Rb2NiBr5 (rubidium nickel bromide) (space group I4mm), (100) facet, 7.4 Å thick
functional: DFT-HSE06
calculated electronic band gap: 1.2 eV

VRu intermetallic, thin film exposing the (110) face, t ≈ 13 Å, outermost Ru atoms replaced with Pt
functional: HISS
calculated electronic band gap: 0.0 eV

Zr6B2CS3 (space group C2/m), (100) facet, 22.5 Å thick
functional: DFT-HSE06
calculated electronic band gap: 0.0 eV

ScZrZn2 intermetallic (space group P4/mmm), (110) facet, 6.9 Å thick
functional: HSEsol+SOC
calculated electronic band gap: 0.0 eV

Ag4In intermetallic (space group R-3m), (10-11) facet, 10.3 Å thick
functional: r2SCAN+D3(BJ)
calculated electronic band gap: 0.0 eV

CsBeF3 (cesium beryllium fluoride) (space group P212121), (001) facet, 6.5 Å thick
functional: HISS
calculated electronic band gap: 9.0 eV

Lu2TlF7 (space group Cmmm), (100) surface, 6.9 Å film
functional: HISS
calculated electronic band gap: 7.2 eV

TlCdInBr6 (thallium cadmium indium bromide) (space group P312), (11-20) facet, 3.5 Å thick
functional: HISS
calculated electronic band gap: 5.0 eV

Sc4SbTe3 (space group Pmm2)
functional: DFT-HSE06
calculated electronic band gap: 0.0 eV

Y3Rh2In intermetallic (space group P4/mmm), (110) facet, 7.2 Å thick
functional: DFT-HSE06
calculated electronic band gap: 0.0 eV

TlCuBiCl6 (thallium copper bismuth chloride) (space group C2), (100) facet, 13.8 Å thick
functional: DFT-PBEsol
calculated electronic band gap: 0.2 eV

Sr2ZnGeN (space group P21/m)
functional: DFT-r2SCAN
calculated electronic band gap: 0.0 eV

Mg3Zn2In, (110) film, about 9 Å thick (on the ordered crystal's own axes)
functional: DFT-HSE06
calculated electronic band gap: 0.0 eV

Ti3InAl2 intermetallic (space group P4/mmm), (110) facet, 4.0 Å thick
functional: DFT-HSE06
calculated electronic band gap: 0.0 eV

CdSnAsP (space group I212121)
functional: DFT-HSE06
remark: doubtful
calculated electronic band gap: 0.3 eV

triclinic CuWO4 (space group P-1)
functional: DFT-HSE06
remark: not the ground state
calculated electronic band gap: 2.9 eV
experiment: band gap 2.3 eV (triclinic, wolframite-related, 300 K, optical absorption)

Hf2TaMoNb2 intermetallic (space group Imma)
functional: DFT-r2SCAN
calculated electronic band gap: 0.0 eV

FeRh5Ga4 (space group P4/mmm)
functional: DFT-HSE06
calculated electronic band gap: 0.0 eV

SrPdAuAsSb (space group P4/nmm)
functional: HSEsol
calculated electronic band gap: 0.0 eV

HoPd2Si2 (holmium palladium silicide) (space group I4/mmm)
functional: DFT-PBEsol
calculated electronic band gap: 0.0 eV

Pb3Sn2Se2Te3 (space group C2/m), (100) facet, 12.7 Å thick
functional: DFT-HSE06
calculated electronic band gap: 0.6 eV

Y2AuSi2 (space group P4/mbm), (100) surface, 10.2 Å film
functional: DFT-PBEsol
calculated electronic band gap: 0.0 eV

RhPd4Zn5 intermetallic (space group P4/mmm), (101) facet, 8.9 Å thick
functional: HISS
calculated electronic band gap: 0.0 eV

SrInGaS4 (strontium indium gallium sulfide) (space group I222)
functional: DD-r2SCANH
calculated electronic band gap: 4.3 eV